{"compound": "Al₂CaS₄", "space_group": "Fd-3m, No. 227", "method": "DFT-PBE", "volume per atom [Å³ per atom]": 21.3}
{"compound": "SbTaCl8", "space_group": "Cmmm", "system": "at 1.5 GPa", "method": "PET-OMat-S+D3(BJ) (machine-learned potential)", "volume per atom [Å³ per atom]": 25.1}
{"compound": "Mg₃ZnS₂Se₂", "space_group": "I4/mmm, No. 139", "method": "PET-MAD-S 1.6 (machine-learned potential)", "volume per atom [Å³ per atom]": 18.7}
{"compound": "SiSn", "space_group": "P6₃mc, No. 186", "method": "DFT (LDA)", "volume per atom [Å³ per atom]": 25.9}
{"compound": "AgPd", "space_group": "P3m1", "system": "+1.2% biaxial strain in the (11-20) plane", "method": "DFT-PBE", "volume per atom [Å³ per atom]": 16.7}
{"compound": "SrPb", "space_group": "Cmcm, No. 63", "method": "PET-MAD-S 1.6 (machine-learned potential)", "volume per atom [Å³ per atom]": 36.8, "measured": "volume = 35.66 Å³/atom (diffraction)"}
{"compound": "Ge₉Sn₂Si", "space_group": "Cm, No. 8", "system": "under uniaxial strain of +1.5% in the [001] direction", "method": "DFT-r2SCAN", "volume per atom [Å³ per atom]": 24.7}
{"compound": "MgCdGa₄O₈", "space_group": "F-43m, No. 216", "system": "under uniaxial strain of +2% in the [110] direction", "method": "DFT-PBEsol", "volume per atom [Å³ per atom]": 11.1}
{"compound": "CuAu-ordered Ga2AsSb", "space_group": "P-4m2", "method": "DFT-r2SCAN", "volume per atom [Å³ per atom]": 25.7}
{"compound": "Si₂GeSn", "space_group": "Pm, No. 6", "method": "GFN1-xTB (tight binding)", "volume per atom [Å³ per atom]": 23.5}
{"compound": "In₅GaSb₆", "space_group": "Pm, No. 6", "system": "under uniaxial strain of -1.2% in the [010] direction", "method": "DFT-PBEsol", "volume per atom [Å³ per atom]": 33.5}
{"compound": "BaSrZr₂O₆", "space_group": "P4/mmm, No. 123", "method": "MACE-MPA-0+D3(BJ) (machine-learned potential)", "volume per atom [Å³ per atom]": 14.9}
{"compound": "TlPbI₃", "space_group": "Pm-3m, No. 221", "system": "pressurized to 2 GPa", "method": "PET-MAD-S 1.6 (machine-learned potential)", "volume per atom [Å³ per atom]": 44.9, "measured": "TlPbI3 (Cmcm) at ambient pressure: volume = 40.81 Å³/atom (diffraction)"}
{"compound": "BeCuO₂", "space_group": "I-42d, No. 122", "method": "DFT-PBEsol", "volume per atom [Å³ per atom]": 8.7}
{"compound": "SnGe2SiO8", "space_group": "Immm", "method": "MACE-MPA-0 (machine-learned potential)", "volume per atom [Å³ per atom]": 10.0}
{"compound": "HfTi₃O₈", "space_group": "C2/m, No. 12", "system": "under uniaxial strain of +1.5% in the [001] direction", "method": "GFN1-xTB (tight binding)", "volume per atom [Å³ per atom]": 9.7}
{"compound": "ScInGa2O6", "space_group": "R3", "method": "MACE-MPA-0 (machine-learned potential)", "volume per atom [Å³ per atom]": 11.3}
{"compound": "AuAg2Sn", "space_group": "Pmm2", "system": "-0.8% biaxial strain in the (010) plane", "method": "DFT-PBEsol", "volume per atom [Å³ per atom]": 18.7}
{"compound": "CsAu", "space_group": "Pm-3m", "method": "PET-OMAD-S (machine-learned potential)", "volume per atom [Å³ per atom]": 36.0, "measured": "volume = 38.71 Å³/atom (diffraction)"}
{"compound": "TiIn", "space_group": "Pm-3m, No. 221", "method": "DFT-PBEsol", "volume per atom [Å³ per atom]": 18.6}
{"compound": "TiWO₅", "space_group": "I4mm, No. 107", "method": "DFT-PBE", "volume per atom [Å³ per atom]": 17.7}
{"compound": "rock-salt YBi", "space_group": "Fm-3m", "method": "MACE-MPA-0 (machine-learned potential)", "volume per atom [Å³ per atom]": 32.0}
{"compound": "YAlN₂", "space_group": "R-3m, No. 166", "method": "DFT-PBEsol", "volume per atom [Å³ per atom]": 11.3}
{"compound": "alpha-SnO", "space_group": "P4/nmm, No. 129", "system": "+1.5% equibiaxial strain in (001)", "method": "PBE+D3(BJ)", "volume per atom [Å³ per atom]": 17.9, "measured": "unstrained SnO (P4/nmm): volume = 17.46 Å³/atom (diffraction)"}
{"compound": "zinc-blende SnGe", "system": "pressurized to 4 GPa", "method": "DFT (LDA)", "volume per atom [Å³ per atom]": 25.6}
{"compound": "Ni₆InAs", "space_group": "P4/mmm, No. 123", "method": "MACE-MPA-0 (machine-learned potential)", "volume per atom [Å³ per atom]": 12.3}
{"compound": "Al₂SeS", "space_group": "P-6m2, No. 187", "method": "DFT (LDA)", "volume per atom [Å³ per atom]": 22.3}
{"compound": "AlSb", "space_group": "F-43m", "method": "DFT-PBE", "volume per atom [Å³ per atom]": 30.1, "measured": "volume = 28.86 Å³/atom (diffraction)"}
{"compound": "polar orthorhombic ZrO₂", "method": "SevenNet-l3i5 (machine-learned potential)", "volume per atom [Å³ per atom]": 11.8, "measured": "volume = 11.28 Å³/atom (diffraction)"}
{"compound": "NbW₂MoS₈", "space_group": "Pmm2, No. 25", "method": "PBE+D3(BJ)", "volume per atom [Å³ per atom]": 17.6}
{"compound": "MnP-type NiGe", "system": "-0.8% equibiaxial strain in (100)", "method": "DFT-PBEsol", "volume per atom [Å³ per atom]": 13.0, "measured": "unstrained NiGe (Pnma): volume = 13.40 Å³/atom (diffraction)"}
{"compound": "α-K₂CO₃", "space_group": "P6₃/mmc, No. 194", "system": "under uniaxial strain of -3% in the [0001] direction", "method": "DFT-PBE", "volume per atom [Å³ per atom]": 17.0, "measured": "unstrained K2CO3 (P21/c): volume = 15.71 Å³/atom (diffraction)"}